Co3Cr4(PO4)6 (P-1): calculated and measured properties

### Volume
| source | value | notes |
|---|---|---|
| r²SCAN+rVV10 | 10.65 Å³/atom | calculated |
| r²SCAN+U | 10.81 Å³/atom | calculated |
| lab | 10.71 Å³/atom | diffraction |